First-principles data

Compound; Space group; lab value; Theory; Result
trigonal BaLaPt2Sb2; P-3m1; -; r2SCAN+rVV10; "wavelength of the reflectance dip 470 nm; dip reflectivity R_dip 28 %"
orthorhombic NbNi2Pd; Pmmn; -; r²SCAN; density of states at the Fermi level 0.64 per eV per atom
Remeika phase Nd3Co4Sn13; Pm-3n; -; r²SCAN; volume per atom 22.0 Å3/atom
CsLaNb2O7; P4/mmm; -; r²SCAN; "rate of change of the band gap with pressure 9.9 meV/GPa; calculated volume deformation potential of the band gap a_V -0.76 eV; bulk modulus −V(∂P/∂V) 76.9 GPa"
monoclinic GdPSeS3; P2_1/m; -; r2SCAN+rVV10 shifted to the HSE06 gap; "long-wavelength limit of the optical refractive index n_∞ 2.42; electronic contribution to the dielectric constant 5.84; refractive index at a wavelength of 589 nm 2.55; long-wavelength refractive-index anisotropy 0.133; birefringence at a wavelength of 589 nm 0.165; optical absorption edge at 1 μm⁻¹ (direct transitions only) 3.10 eV"
monoclinic Ca5UN4; C2/m; -; r²SCAN; "electron DOS mass m_de 5.8 m_e; effective DOS N_c (T = 300 K) 3.5e+20 per cm³; E(next same-spin CB) − E(lowest CB) 0.00 eV; m_h* 5.5 m_e; m_dh* 6.1 m_e; effective density of states for holes at T = 300 K 3.8e+20 per cm³"
monoclinic strontium tantalum oxynitride (SrTaO2N); Cc; -; r²SCAN; "hull distance 0.0 meV atom⁻¹; E_coh 6.72 eV per atom; volumetric mass density 7.94 g/cm3; formation enthalpy with spin-orbit coupling -2.674 eV per atom"
triclinic Na5H7Se4O18; P-1; volume = 11.94 Å³/atom (diffraction); r²SCAN; volume per atom 11.8 Å3/atom
Hf3ZrZn4; P4/mmm; -; r²SCAN; "elastic modulus c11 161 GPa; elastic modulus c12 104 GPa; elastic modulus c13 105 GPa; elastic modulus c33 161 GPa; elastic modulus c44 86.5 GPa; elastic modulus c66 86.6 GPa"
monoclinic cesium lanthanum double tungstate (CsLaW2O8); C2/c; -; r²SCAN; "occupation n_5d per W atom 3.1; W 5d-band center vs. VBM (occupied states) -3.63 eV; occupation n_2p per O atom 4.8; O 2p-band center vs. VBM (occupied states) -1.93 eV"
monoclinic CrH2F2; C2/m; -; r2SCAN + spin-orbit coupling; "magnetocrystalline anisotropy constant 1.06 MJ/m³; magnetocrystalline energy 0.39 meV per magnetic atom"
MoCrB2; Amm2; -; r²SCAN; "first-neighbor distance r(B–B) 1.81 Å; closest Cr–B contact distance 2.25 Å; closest Mo–B contact distance 2.27 Å"